{"formula": "Ta4WMo3N8", "sg": "C2/m", "xc": "r²SCAN+rVV10", "calculated E_gap [eV]": 0.00}
{"formula": "ZnTe", "sg": "F-43m", "xc": "PBE", "calculated E_gap [eV]": 1.11, "measured": "band gap 2.25 eV (sphalerite, at Γ)"}
{"formula": "CaH2O2", "case": "sheet, lattice fixed to that of CdH2O2", "xc": "HSE06", "calculated E_gap [eV]": 5.16}
{"formula": "WSn3S3Se5", "sg": "P3m1, no. 156", "xc": "LDA", "calculated E_gap [eV]": 0.00}
{"formula": "LiFeS2", "sg": "C2/m, no. 12", "xc": "PBE", "calculated E_gap [eV]": 0.00}
{"formula": "ordered Sn0.5Si0.5O2", "sg": "P-6m2, no. 187", "xc": "WC", "calculated E_gap [eV]": 2.82}
{"formula": "TiSiO4 (titanium orthosilicate)", "sg": "P2, no. 3", "case": "-3.6% [010] uniaxial strain, lateral dimensions fixed", "xc": "AM05", "calculated E_gap [eV]": 3.59}
{"formula": "Li5NCl2", "sg": "R-3m, no. 166", "case": "pressurized to 6 GPa", "xc": "revPBE", "calculated E_gap [eV]": 2.02}
{"formula": "RuIr", "sg": "P-6m2, no. 187", "xc": "WC", "calculated E_gap [eV]": 0.00}
{"formula": "ordered GaTe0.5Se0.5", "case": "sheet", "xc": "PBE", "calculated E_gap [eV]": 1.33}
{"formula": "m-zirconia", "xc": "HSE06@PBE", "calculated E_gap [eV]": 5.58, "measured": "band gap 5.5 eV"}
{"formula": "ordered Ga0.25Al0.75N", "sg": "P-43m, no. 215", "case": "+3.6% [001]/[110] shear strain", "xc": "PBEsol", "calculated E_gap [eV]": 3.13, "measured": "Ga0.25Al0.75N (alloy, wurtzite, P63mc): band gap 5.25 eV (film, 300 K, deep-UV photoluminescence)"}
{"formula": "BN (boron nitride)", "sg": "P-6m2, no. 187", "xc": "r2SCAN", "calculated E_gap [eV]": 4.92, "measured": "optical gap 6.04 eV (deep-UV cryogenic micro-photoluminescence of the exciton)"}
{"formula": "BaAg2TiSe4", "sg": "I222, no. 23", "xc": "HSE06", "calculated E_gap [eV]": 0.80}
{"formula": "GeS2 (germanium disulfide)", "sg": "I-42d, no. 122", "case": "under uniaxial strain of +2% in the [110] direction", "xc": "HSE06@PBE", "calculated E_gap [eV]": 3.60, "measured": "unstrained GeS2 (amorphous): optical gap 3.15 eV"}
{"formula": "cubic zinc selenide", "case": "under uniaxial strain of +2.4% in the [110] direction", "xc": "GLLB-SC", "calculated E_gap [eV]": 2.23, "measured": "unstrained ZnSe (F-43m): band gap 2.67 eV (300 K, direct)"}
{"formula": "B2 ZnY", "sg": "Pm-3m, no. 221", "xc": "WC", "calculated E_gap [eV]": 0.00, "measured": "band gap 0 eV (a metal, no gap)"}
{"formula": "CsLuScCAs", "sg": "P4mm, no. 99", "xc": "B3LYP", "calculated E_gap [eV]": 1.80}
{"formula": "K2SeBr6 (potassium hexabromoselenate)", "sg": "Fm-3m, no. 225", "case": "under uniaxial strain of -0.5% in the [110] direction", "xc": "PBE0", "calculated E_gap [eV]": 3.11}
{"formula": "Zr4CN3", "sg": "R-3m, no. 166", "case": "(0001) in-plane biaxial strain of -1.2%", "xc": "PW91", "calculated E_gap [eV]": 0.00}
{"formula": "Si3CGe2", "sg": "Imm2, no. 44", "case": "under uniaxial strain of -1% in the [010] direction", "xc": "PBE", "calculated E_gap [eV]": 0.00}
{"formula": "SnSi2Ge3", "sg": "P3m1, no. 156", "case": "pressurized to 1 GPa", "xc": "PBE", "calculated E_gap [eV]": 0.00}
{"formula": "ScIn2AlO6", "sg": "R3, no. 146", "case": "R3 atomic arrangement with 58% mixed pairs", "xc": "LAK", "calculated E_gap [eV]": 3.68}
{"formula": "ilmenite-type magnesium metastannate", "xc": "HSE06@PBE", "calculated E_gap [eV]": 4.12, "measured": "MgSnO3 (phase not stated): optical gap 3.38 eV (film, direct allowed, spray-deposited from 1:1 Mg:Sn solution, annealed at 500 C, Tauc plot)"}
{"formula": "ordered W0.5Mo0.5Ni", "sg": "Pmm2, no. 25", "case": "(100) in-plane biaxial strain of -0.8%", "xc": "LAK", "calculated E_gap [eV]": 0.00}
{"formula": "SnSi3C2Ge2", "sg": "Pm, no. 6", "case": "+2.4% [001]/[010] shear strain", "xc": "r2SCAN", "calculated E_gap [eV]": 0.00}
{"formula": "CoNiSi4", "sg": "P4/nmm, no. 129", "case": "+3.6% [001]/[100] shear strain", "xc": "PBEsol", "calculated E_gap [eV]": 0.00}
{"formula": "SnPtS4", "sg": "P-3m1", "case": "+2.25% biaxial strain in the (0001) plane, other dimensions held", "xc": "PBE0", "calculated E_gap [eV]": 1.87}
{"formula": "YNbO4 (yttrium niobate)", "sg": "P-4m2, no. 115", "xc": "GW (G0W0 from PBE)", "calculated E_gap [eV]": 2.77, "measured": "YNbO4 (C2/c): optical gap 4.3 eV (luminescence excitation spectrum)"}
{"formula": "TiIr3O8", "sg": "P2/m, no. 10", "case": "under uniaxial strain of +1% in the [001] direction", "xc": "vdW-DF2", "calculated E_gap [eV]": 0.00}
{"formula": "SrPbTe2", "sg": "R-3m, no. 166", "xc": "PBE", "calculated E_gap [eV]": 1.56}
{"formula": "In2GeSiO7", "sg": "Cm, no. 8", "case": "(001) in-plane biaxial strain of +2%", "xc": "mBJ", "calculated E_gap [eV]": 4.61}